Simulation summary

At the DD-RSH-CAM level, HfSn₄S₄Se₆ [P3m1] ((0001) plane strained biaxially by +2%) shows a computed bandgap energy of 1.48 eV.

According to rev-vdW-DF2, massicot (PbO) (at 3 GPa) has a computed bandgap energy of 1.82 eV. When PbO (massicot (β), Pbcm) at ambient pressure is measured, the band gap is 2.8 eV (approximate value).

According to HSE06 hybrid DFT, beta-Sn [I41/amd] (+6.75% shear strain between [110] and [001]) has a computed bandgap energy of 0.00 eV. When unstrained Sn (I41/amd) is measured, the band gap is 0 eV (a metal, no gap).

According to HSE06 hybrid DFT, Y₄Au₃Zn [P4/mmm] has a computed bandgap energy of 0.00 eV.